DFT results

Task: estimate the r2SCAN+U result for LiVO2 (Cm) (no spin).
Answer: formation enthalpy -2.3 eV atom⁻¹

Q: What does PBE give for AgSbF6 (Fm-3m, No. 225)?
A: The magnetic moment is 0.0 μB/atom.

Task: estimate the r²SCAN result for TiMoPd6 (P63/mmc).
Answer: formation enthalpy -0.3 eV atom⁻¹

Q: What does r2SCAN+rVV10 give for LiAlC2N4 (C2/c, No. 15)?
A: The theoretical smallest valence-to-conduction band separation at the same k-point is 3.79 eV.

Q: What does DD-r2SCANH with spin-orbit coupling give for NaRbSiF6 (P42/mmc, No. 131)?
A: The theoretical band gap is 14.2 eV.

Experimentally, Ga3Lu (Pm-3m) has a volume of 18.11 Å³/atom (diffraction).
Q: What does r²SCAN give for Ga3Lu (Pm-3m, No. 221)?
A: The atomic volume is 18 Å^3/atom.

Task: estimate the PBE result for BiPt2Y2Sb (P-4m2, No. 115).
Answer: mass density 10.01 g/cc, energy above the lowest-energy combination of other phases 2 meV atom⁻¹, energy of cohesion 5.24 eV atom⁻¹ and total DOS at the Fermi energy 0.008 per eV per atom

Q: What does r²SCAN give for Cu2NaS2 (I4/mmm, No. 139)?
A: The magnetic moment is 0.0 μB/atom.

Q: What does r²SCAN give for BiPbZr6 (F4132, No. 210)?
A: The atomic volume is 23 Å^3/atom.

Q: What does r²SCAN give for Co5SrSi3 (Cmcm, No. 63) (without spin polarization)?
A: The atomic volume is 14 Å^3/atom.

Task: estimate the r²SCAN result for RuFeTi2 (Fm-3m, No. 225).
Answer: magnetic moment 0.0 μB/atom

Q: What does r²SCAN give for NiB (P213)?
A: The magnetic moment is 0.0 μB/atom.